First-principles data

stishovite (SiO2) in P42/mnm | HSE | theoretical direct band gap: 7.661 eV; vs lab value: optical gap 8.75 eV (single crystal, 290 K, optical absorption threshold)
ordered Ga$_{0.75}$Al$_{0.25}$P$_{0.5}$As$_{0.5}$ in Cm, #8, uniaxial [001] strain of +1.5%, laterally clamped | GGA-PBEsol | theoretical direct band gap: 0.807 eV
cadmium manganese selenide CdMnSe$_{2}$ in I-42d, #122 | GGA-PBE | theoretical direct band gap: 1.224 eV
zinc bismuth tin oxide ZnBi$_{2}$SnO$_{6}$ in R3, #146 | WC | theoretical direct band gap: 3.225 eV
Zn2PbGeO6 in R3, on the lattice of Zn2SnGeO6 | GGA-PBE | theoretical direct band gap: 0.573 eV
ScB$_{7}$N$_{8}$ in Amm2, #38 | GFN1-xTB (tight binding) | theoretical direct band gap: 0.548 eV
tetragonal PbTiO3 in P4mm, +0.8% biaxial strain in the (001) plane | GW (G0W0@LDA) | theoretical direct band gap: 3.523 eV
ordered Na$_{0.5}$Li$_{0.5}$NbO$_{3}$ in R3, #146 | HSE06@PBE | theoretical direct band gap: 5.273 eV